Computed values

Within r²SCAN+rVV10, L12 La3In (#221) is found to have a V/N of 32.0 A^3/atom. Experiment gives it a volume of 32.88 Å³/atom (diffraction).
Within r2SCAN meta-GGA, Ba2AsI (#166) is found to have a V/N of 42.3 A^3/atom.
Within r2SCAN meta-GGA, calcium indium sulfide (#227) is found to have a V/N of 24.8 A^3/atom. In the lab, CaIn2S4 (Fd-3m) shows a volume of 22.33 Å³/atom (diffraction).
ScPt3B (#35) was studied in r2SCAN meta-GGA, where its V/N equals 14.8 A^3/atom.